According to OFR2, As2C2HfW3 (No. 156) (on the lattice of HfTa3C2As2) has a density of states within about 0.2 eV of the Fermi level of 0.491 states/eV per atom.
At the DFT-PBEsol level, hexagonal LiO (P63/mmc) (+2% biaxial strain in the (11-20) plane) shows a static dielectric constant of 10.
At the PET-OMat-S (machine-learned potential) level, zirconium monosulfide (No. 129) (-1.6% biaxial strain in the (110) plane) shows a volume of 18 Å³/atom. Experiment gives unstrained ZrS (P4/nmm) a volume of 19.88 Å³/atom (diffraction).
According to PET-MAD-S 1.6 (machine-learned potential), Si2CGe (Pmm2) (-2.25% uniaxial strain along [010]) has an energy relative to the unstrained cell of 4.096 meV/atom and a uniaxial stress, positive in tension of -3.744 GPa.